First-principles data

Crystal; Symmetry; System; Functional; Result; observed
Al3AsP2; Imm2, orthorhombic; ε_biax = -0.8% in the (001) plane; r²SCAN; calculated smallest direct gap 1.902 eV; -
Cu2CdGeTe4; I-42m; on the lattice of Cu2ZnGeTe4; r²SCAN; calculated smallest direct gap 0.298 eV; -
aluminum antimonide; -; ε_biax = -2.4% in the (001) plane; HSE; "calculated smallest direct gap 2.392 eV; energy relative to the unstrained cell 10.09 meV/atom; mean in-plane stress, positive in tension -2.333 GPa"; unstrained AlSb (F-43m): smallest direct gap 2.39 eV (extrapolated to 0 K)
As3PSi2Zn2; C2, monoclinic; ε_biax = +3% in the (001) plane; HSE; calculated smallest direct gap 1.825 eV; -